First-principles data

Q: What does DFT-PBEsol give for a (001)-oriented surface of TbB12 [Fm-3m, No. 225] (7.4 Å film)?
A: The WF is 5.2 eV.
When TbB12 (phase not stated) is measured, the work function is 4.5 eV (compact sample, effective value at 1900 K, thermionic emission).

Task: estimate the DFT-r2SCAN result for a germanium dopant on a lead site (GePb) (site 1 of 3) in Sn4Pb4Se3Te5 [Cm, No. 8] (1 in 8).
Answer: energy of substitution 1.0 eV

Task: estimate the r²SCAN+rVV10 result for CoNi5 [Cmmm].
Answer: cell volume per atom 10 Å³ per atom

Task: estimate the DFT-r2SCAN result for a nitrogen dopant on a carbon site (NC) in Nb4C2SiGe [P-6m2, No. 187] (1 in 8).
Answer: lattice constant a 3.247 Å, unit-cell edge length c 12.37 Å, ⟨d⟩ from the doped site to its 6 NNs 2.206 Å and ΔV_atom/V_atom -0.139 %

Task: estimate the r²SCAN+D3(BJ)+SOC result for a cadmium dopant on a gallium site (CdGa) (4-fold site) in Ga2Au2Y [Cmme, No. 67] (1 in 12).
Answer: N(E) within ~0.4 eV of EF 0.411 states/eV per atom

Task: estimate the DFT-HSE06 result for TiNi [P21/m, No. 11] (remark: doubtful: it includes the strain energy of another functional's geometry).
Answer: formation energy -0.4 eV/atom
In the lab, TiNi (phase not stated) shows a formation enthalpy of -15.9 kcal/mol (298 K).

Q: What does DFT-r2SCAN give for a neutral titanium vacancy (VTi) in Sn2Ti6O [P-3m1, No. 164] (27-atom cell)?
A: The N(E) within ~0.4 eV of EF is 0.925 states/eV per atom.

Task: estimate the DFT-HSE06 result for Cr3Ti4N7 [I4mm, No. 107] (remark: not the ground state).
Answer: highest spin moment of any atom 2.493 μB

Q: What does DFT-r2SCAN give for a copper dopant on a silver site (CuAg) (14-fold site) in Sn2Ag6Sr [P4/mmm, No. 123] (1 in 24)?
A: The energy of substitution is 0.3 eV.

Q: What does DFT-HSE06 give for a (100)-oriented surface of Pb2AcNaS4 [I4/mmm, No. 139] (11.8 Å film)?
A: The calculated bandgap energy is 2.3 eV.

Q: What does N12-SX give for a (010)-oriented surface of Al2Si2O7 [P21/c, No. 14] (9.3 Å film)?
A: The calculated minimum direct energy gap is 6.309 eV.

Task: estimate the DFT-PBEsol result for Fe substituting for Rh (next to 12 Rh) in TaRh7 [Fm-3m] (1 in 28).
Answer: N(E) within ~0.4 eV of EF 1.013 states/eV per atom, spin polarization near the Fermi level 0.09 % and highest spin moment of any atom 2.735 μB

Q: What does PBEsol+D3(BJ) give for a neutral hydrogen vacancy (VH) in CsH [P63/mmc, No. 194] (36-atom cell)?
A: The net spin magnetic moment per cell is 1 μB and the highest spin moment of any atom is 0.010 μB.

Q: What does DFT-r2SCAN give for SnCdS2 [P63mc, No. 186]?
A: The cell volume per atom is 27 Å³ per atom.

Q: What does PET-MAD-S 1.6 (machine-learned potential) give for a (0001)-oriented surface of CuAg8 [R-3, No. 148] (6.9 Å film)?
A: The surface energy γ is 0.9 J/m^2.

Task: estimate the DFT-HSE06 result for SnZrBa2O6 [I4/mmm, No. 139].
Answer: calculated widest gap in the density of states around EF 5.866 eV and calculated electronic gap between occupied and empty levels 5.866 eV
Measurements on BaZr0.5Sn0.5O3 (alloy, Pm-3m) find a band gap of 4.2 eV (UV-vis diffuse reflectance at room temperature).

Task: estimate the r²SCAN+D3(BJ)-ATM result for MoTiNb2C4 [I-4m2, No. 119].
Answer: N(E) within ~0.2 eV of EF 0.392 states/eV per atom

Task: estimate the DFT-PBEsol result for the (11-20) surface of Sr2CuSi [R3m] (8.3 Å film).
Answer: surface energy γ 0.7 J/m^2

Q: What does v2-sregTM give for Al2B2Sb3As [Cm]?
A: The N(E) within ~0.4 eV of EF is 0.105 states/eV per atom.

Task: estimate the DFT-PBEsol result for the (11-20) surface of MgCd2ZnS4 [R3m] (10.0 Å film).
Answer: EA 4.0 eV

Task: estimate the DFT-PBEsol result for a (010)-oriented surface of Sn2La5Ge [Pbam, No. 55] (19.0 Å film).
Answer: surface energy γ 0.9 J/m^2

Q: What does DFT-r2SCAN give for U2N2Te [I4/mmm, No. 139] (remark: doubtful: it includes the strain energy of another functional's geometry)?
A: The formation energy is -1.7 eV/atom.

Task: estimate the PET-OMAD-S (machine-learned potential) result for ZrTaW2C4 [P21/m].
Answer: Hill-averaged shear modulus GH 157.0 GPa, VRH Young's modulus 400.8 GPa, Poisson's ratio (Voigt–Reuss–Hill average) 0.276, longitudinal acoustic velocity (polycrystalline average) 6.239 km/s, polycrystalline shear wave velocity 3.470 km/s and Debye temperature from elastic constants 518.1 K

Task: estimate the DFT-PBEsol result for neutral hydrogen in an interstitial position (H_i) in Ga3PdSr3 [P-1, No. 2] (28-atom cell, from the pure elements).
Answer: defect formation enthalpy ΔHf -0.4 eV